{"compound": "tetragonal Ba4ZrTiSn2O12", "space_group": "I4/mmm, tetragonal", "method": "MACE-MPA-0 (machine-learned potential)", "bulk modulus [GPa]": 141}
{"compound": "rhombohedral CdHgSSe", "space_group": "R3m, rhombohedral", "method": "PET-OMat-S (machine-learned potential)", "volume [Å³ per atom]": 28.4}
{"compound": "CaFeCoAs2", "space_group": "I-4m2", "method": "MACE-MPA-0 (machine-learned potential)", "remark": "doubtful: it relaxed to a cell whose proportions differ from the given one's by over 8%", "bulk modulus [GPa]": 79}
{"compound": "CdHgTe2", "space_group": "P3m1", "system": "(11-20) surface, 6.9 Å film", "method": "r²SCAN", "electron affinity [eV]": 3.80}
{"compound": "PtTe2", "space_group": "P-3m1", "system": "(10-10) surface, 14.0 Å film", "method": "PBEsol", "work function [eV]": 4.84, "experiment": "PtTe2 (1T, P-3m1): work function = 4.65 eV (single crystal, (001) face, ultraviolet photoelectron spectroscopy)"}
{"compound": "monoclinic Sc4InN5", "space_group": "C2/m, monoclinic", "method": "PET-MAD-S 1.6+D3(BJ) (machine-learned potential)", "volume [Å³ per atom]": 11.4}
{"compound": "tetragonal CdCuF4", "space_group": "I4/mcm, tetragonal", "method": "r²SCAN", "magnetic moment [μB per atom]": 0.17}
{"compound": "triclinic Hg2Mg3ZnSe6", "space_group": "P1, triclinic", "method": "RPBE", "volume [Å³ per atom]": 29.0}
{"compound": "1T'-MoTe2", "method": "PBE+D3(BJ)", "density of states within about 0.4 eV of the Fermi level [states/eV per atom]": 0.372}
{"compound": "rutile VO2", "space_group": "P42/mnm", "system": "(100) surface, 6.9 Å film", "method": "PET-OMAD-S (machine-learned potential)", "surface energy [J/m²]": 0.74}
{"compound": "tetragonal HfZrO4", "space_group": "I41/a, tetragonal", "system": "(110) face, 5.4 Å film", "method": "PBEsol", "mean distance to the nearest neighbour [Å]": 2.054, "distance between the film's outermost nuclei [Å]": 4.559}
{"compound": "cubic Al7Mo", "space_group": "Pm-3, cubic", "system": "neutral H in an interstitial position, 32-atom cell", "method": "optB86b-vdW", "density of states within about 0.4 eV of the Fermi level [states/eV per atom]": 0.270}
{"compound": "tetragonal Al5P4As", "space_group": "I-4, tetragonal", "system": "(100) face, 13.1 Å film", "method": "PBEsol", "calculated smallest direct gap [eV]": 0.873}
{"compound": "orthorhombic SnSSe", "space_group": "Pmn21, orthorhombic", "method": "PBE+D3(BJ)", "electron effective mass [electron masses]": 0.28}
{"compound": "rhombohedral BiTiO3", "space_group": "R-3c, rhombohedral", "method": "SevenNet-0 (machine-learned potential)", "remark": "doubtful: it relaxed to a cell whose proportions differ from the given one's by over 8%", "volume [Å³ per atom]": 12.5}
{"compound": "tetragonal LaNi2P2", "space_group": "I4/mmm, tetragonal", "method": "PBE", "density of states within about 0.2 eV of the Fermi level [states/eV per atom]": 0.393}
{"compound": "Al2Cl5F", "system": "nanosheet", "method": "r²SCAN", "remark": "doubtful: the cell and its end members may not have kept one structure", "energy of mixing from AlCl3 and AlF3 as such sheets [meV/atom]": 21.12}
{"compound": "tetragonal Sc2PCl3", "space_group": "P4/mmm, tetragonal", "method": "PBE", "shear modulus (Hill average) [GPa]": 36.08, "Young's modulus (Hill average) [GPa]": 90.69, "elastic constant C11 [GPa]": 138.3, "elastic constant C12 [GPa]": 25.67, "elastic constant C13 [GPa]": 11.49, "elastic constant C33 [GPa]": 187.6}
{"compound": "MoSiC2", "space_group": "P63mc", "method": "optB88-vdW", "density of states within about 0.2 eV of the Fermi level [states/eV per atom]": 0.431}
{"compound": "cubic In4Sb3As", "space_group": "P-43m, cubic", "system": "Pb-for-In substitution, 1 in 16", "method": "PBE+rVV10L", "remark": "doubtful", "net spin moment of the cell [μB]": 0.246, "largest spin moment on one atom [μB]": 0.026}
{"compound": "zinc blende GeC", "system": "Ga-for-Ge substitution, 1 in 16", "method": "PBEsol", "calculated widest gap near the Fermi level [eV]": 1.538, "calculated gap between filled and empty levels [eV]": 0.000}
{"compound": "orthorhombic TiGaSb", "space_group": "Fdd2, orthorhombic", "system": "(100) face, 4.0 Å film", "method": "PBE", "density of states within about 0.2 eV of the Fermi level [states/eV per atom]": 0.616}
{"compound": "monoclinic MgSiO3", "space_group": "C2/m, monoclinic", "method": "PBEsol", "hole mass (harmonic mean over directions) [m_e]": 2.542, "shear modulus (Hill average) [GPa]": 84.71, "Young's modulus (Hill average) [GPa]": 210.6, "Poisson's ratio (Hill average)": 0.243, "longitudinal speed of sound in a polycrystal [km/s]": 8.662, "transverse speed of sound in a polycrystal [km/s]": 5.047, "experiment": "MgSiO3 (enstatite, Pbca): Poisson's ratio = 0.22; MgSiO3 (enstatite, orthorhombic pyroxene): shear modulus = 75.7 GPa (298 K, isotropic average); MgSiO3 (orthorhombic): transverse speed of sound = 4.864 km/s (single crystal, 298 K, Hill average from single-crystal elastic constants, Brillouin scattering); MgSiO3 (perovskite, Pnma): longitudinal speed of sound = 10.94 km/s (298 K); MgSiO3 (phase not stated): Young's modulus = 90 GPa (ceramic)"}
{"compound": "C49 TiSi2", "system": "neutral antisite Si on the Ti sublattice, 30-atom cell, Si-rich", "method": "PBEsol", "formation energy [eV]": 2.38}
{"compound": "cubic HfTa3C4", "space_group": "Pm-3m, cubic", "system": "B-for-C substitution (next to 2 Hf and 4 Ta), 1 in 16", "method": "r²SCAN", "substitution energy [eV]": 0.34}
{"compound": "tetragonal SrCu2As2", "space_group": "I4/mmm, tetragonal", "system": "(100) face, 4.1 Å film", "method": "PBEsol", "density of states within about 0.2 eV of the Fermi level [states/eV per atom]": 0.459}
{"compound": "In2TeSe", "space_group": "R3m", "system": "sheet, 2 layers", "method": "PBE+D4", "remark": "doubtful", "ionization energy [eV]": 5.06}
{"compound": "VGeSn", "space_group": "Fdd2", "system": "(010) surface, 6.7 Å film", "method": "r²SCAN", "calculated band gap [eV]": 0.00}
{"compound": "monoclinic HfZr2S2Se2Te2", "space_group": "C2, monoclinic", "method": "rVV10", "density of states within about 0.4 eV of the Fermi level [states/eV per atom]": 0.160}
{"compound": "cubic Ni3RuSi8", "space_group": "Pm-3m, cubic", "method": "WC", "density of states within about 0.4 eV of the Fermi level [states/eV per atom]": 0.223}
{"compound": "InGaSe2", "space_group": "P-3m1", "system": "sheet, 3 layers", "method": "LDA", "remark": "doubtful", "ionization energy [eV]": 5.76}
{"compound": "rhombohedral Ga2TeSe", "space_group": "R3m, rhombohedral", "system": "nanosheet, 1 layer", "method": "r2SCAN+D3(BJ)-ATM", "calculated smallest direct gap [eV]": 1.745, "experiment": "GaTe0.5Se0.5 (alloy, monoclinic, C2/m): band gap = 1.8 eV (nanostructure, photoluminescence)"}